C12H14N2O2S4 (P21/c): theory against experiment

### Volume
| source | value | notes |
|---|---|---|
| HSE06+D3 | 11.16 Å³/atom | calculated |
| r²SCAN+D3(BJ) | 10.78 Å³/atom | calculated |
| r²SCAN+rVV10 | 10.63 Å³/atom | calculated |
| rVV10 | 10.68 Å³/atom | calculated |
| measured | 11.36 Å³/atom | 296 K, diffraction |